DFT results

Formula; Symmetry; System; Method; Remark; Result; lab value
Co3Ir; Pmm2, #25; -; MACE-MPA-0 (machine-learned potential); -; volume 12.0 Å³/atom; -
GaNaSeTe; R3m, #160; -; PBE+D3(BJ); -; formation energy -0.16 eV/atom; -
GeSi11; C2, #5; -; PET-OMAD-S (machine-learned potential); -; lowest optical phonon at the zone centre (negative if imaginary) 112.2 cm⁻¹; -
BeCo2Ti; Fm-3m, #225; -; PBEsol; -; mean Fermi velocity 3.204 10⁵ m/s; -
Sc2Y3BN6; P2/m, #10; -; r2SCAN; -; mean electron effective mass 0.30 m_e; -
AgMn; Pm-3m, #221; -; PBEsol; not the ground state; "density 8.576 g/cm³; mean distance to the nearest neighbour 2.736 Å; lattice constant a 3.159 Å; mean distance from the Mn site to its 8 nearest neighbours 2.736 Å"; -
AlB2-type WB2; -; -; r2SCAN; -; theoretical band gap 0.00 eV; WB2 (P63/mmc): band gap 0 eV (metallic, no gap)
ordered Si2.5Ge0.5C2; I-4, #82; -; PBE; doubtful; mean electron effective mass 0.25 m_e; -
CuRh3WTa; R3m, #160; -; r2SCAN; -; theoretical band gap 0.00 eV; -
CuCl; Pm-3m, #221; -; PBE+D3(BJ); -; volume 15.6 Å³/atom; CuCl (P63mc): volume 21.25 Å³/atom (diffraction)
ordered Ga0.5Al0.5Sb; P-4m2, #115; -; vdW-DF-cx; doubtful: it includes the strain energy of another functional's geometry; formation energy -0.10 eV/atom; -
TiO2; P6_222, #180; -1.5% (11-20) biaxial strain; HSE06; -; theoretical band gap 5.10 eV; unstrained TiO2 (phase not stated): band gap 3.0 eV (298 K)
RuCo2Si6; P-3m1, #164; -; PBE; -; "density 5.267 g/cm³; mean distance to the nearest neighbour 2.309 Å; lattice constant a 3.803 Å; lattice constant c 9.753 Å; mean distance from the Ru site to its 8 nearest neighbours 2.469 Å"; -
ordered Si0.5Ge0.5; R3m, #160; +1% (11-20) biaxial strain; HSE06; -; theoretical smallest direct gap 1.332 eV; -
Al6TaTi; Cmmm, #65; -1% (001) biaxial strain; PET-MAD-S 1.6 (machine-learned potential); -; "energy relative to the unstrained cell 2.769 meV/atom; mean in-plane stress, positive in tension -2.965 GPa"; -
ordered CsGeCl1.5Br1.5; P4mm, #99; -; HSE06@PBE; -; theoretical band gap 1.03 eV; -
ordered AlSe0.5S0.5; R3m, #160; -; SevenNet-l3i5+D3(BJ) (machine-learned potential); -; "shear modulus (Hill average) 11.05 GPa; Young's modulus (Hill average) 29.13 GPa; elastic constant C11 97.81 GPa; elastic constant C12 33.35 GPa; elastic constant C13 3.42 GPa; elastic constant C33 25.93 GPa"; -
SnCsI2Br; Imma, #74; Imma-ordered; r2SCAN; -; theoretical band gap 0.24 eV; SnCsI2Br (phase not stated): optical gap 1.37 eV (Tauc plot)
CoAg3Cu2Sn6; P-3m1; +1% uniaxial strain along [11-20]; PBEsol; -; volume 19.9 Å³/atom; -
LiNbO3; R-3c; at 12 GPa; PBE; -; theoretical band gap 2.72 eV; LiNbO3 (R3c) at ambient pressure: optical gap 3.85 eV (single crystal, congruent composition, absorption edge at 322 nm)
InV2C; P6_3/mmc, #194; +3% biaxial strain in (0001), no Poisson relaxation; SevenNet-l3i5 (machine-learned potential); -; "energy relative to the unstrained cell 25.15 meV/atom; mean in-plane stress, positive in tension 9.252 GPa"; -
ZnTi3; Pmm2, #25; -0.75% (001) biaxial strain; PBEsol; -; "lattice constant a 2.758 Å; lattice constant b 4.622 Å; lattice constant c 4.922 Å; density 5.530 g/cm³; mean distance to the nearest neighbour 2.758 Å; shortest distance from Zn to its first shell of neighbours 2.758 Å"; -
TiZr2Hf3N6; Cm, #8; +1% strain along [100], no Poisson relaxation; PBE; -; "density of states within about 0.4 eV of the Fermi level 0.354 states/eV per atom; energy relative to the unstrained cell 1.612 meV/atom; uniaxial stress, positive in tension 4.812 GPa"; -
ordered Mg0.5Cd0.5SnO3; R3, #146; -; PBE; -; theoretical band gap 1.72 eV; -
ordered Sb2Se1.5Te1.5; -; atomically thin sheet, uniaxial strain of +0.75% parallel to the shortest primitive vector; LAK; -; theoretical smallest direct gap 1.039 eV; -
SnAl2CdO6; P-6m2, #187; -; r2SCAN; -; volume 12.3 Å³/atom; -
Ca4SbBiO; I4mm; -; MACE-MPA-0 (machine-learned potential); -; bulk modulus 44 GPa; -
Al2NiTa; I-4m2, #119; uniaxial strain ε = +3% along [110]; LDA; -; theoretical band gap 0.00 eV; -
TiSnSe4; I-4, #82; -; PBE; -; hole mass (harmonic mean over directions) 0.705 m_e; -
YNi2B2C; I4/mmm; +2% biaxial strain in the (001) plane; PET-OMat-S (machine-learned potential); -; volume 11.0 Å³/atom; -
anatase-type SnO2; I4_1/amd, #141; lattice fixed to that of ZrO2; HSE06; -; theoretical smallest direct gap 3.260 eV; SnO2 (P42/mnm): band gap 3.5 eV (n-type electrode)
Na6NAs; P-6m2, #187; -; PBEsol; -; "lattice constant a 4.795 Å; lattice constant c 8.355 Å; density 2.265 g/cm³; mean distance to the nearest neighbour 2.652 Å"; -